Calculated properties

triclinic Zn₄SiGe₃N₈ (P1), -1.2% uniaxial strain along [010] by DFT-PBE => hole mass (harmonic mean over directions) 1.181 m_e, energy relative to the unstrained cell 1.005 meV/atom, uniaxial stress, positive in tension -2.215 GPa
tetragonal Tl₂Mn₂O₃ (thallium manganese oxide) (P4₃2₁2) by PBE+U => formation energy -1.4 eV per atom
orthorhombic Al₄B₄N₇As (Pmm2) by r²SCAN+D3(BJ) => volume 12 Å³ per atom
NaTaO3 (R3c) by PET-MAD-S 1.6 (machine-learned potential) => volume 12 Å³ per atom; vs observed: NaTaO3 (Pnma): volume 12.54 Å³/atom (diffraction)